DFT results

PbBiO2Cl (space group Cmcm) by HSE06, corrected for spin-orbit coupling → theoretical bandgap 2.97 eV [expt.: optical gap = 2.45 eV (at an unstated temperature, by diffuse reflectance, on a powder)]
jalpaite Ag3CuS2 by vdW-DF2 → theoretical bandgap 0.24 eV [expt.: band gap = 1.05 eV (room-temperature tetragonal, powder, 300 K, diffuse reflectance)]
Bi2CdS4 (space group C2/m), at the r2SCAN+rVV10 geometry by G0W0@r2SCAN → theoretical bandgap 2.02 eV
tolbachite (cupric chloride) by HSE06 → theoretical bandgap 3.02 eV
KSb5S8 (space group Pc), at the r2SCAN+rVV10 geometry by PBE0 → theoretical bandgap 2.84 eV [expt.: optical gap = 1.82 eV (crystalline)]
KY(TeO3)2 (space group Pnma), structure relaxed at the r²SCAN level by HISS → theoretical bandgap 4.70 eV
thallium arsenic selenide (Tl3AsSe3) (space group R3m), at the r2SCAN+rVV10 geometry by HSE06 → theoretical bandgap 1.02 eV [expt.: band gap = 1.3 eV]
NiSO4·H2O (space group C2/c) by HSEsol → theoretical bandgap 5.58 eV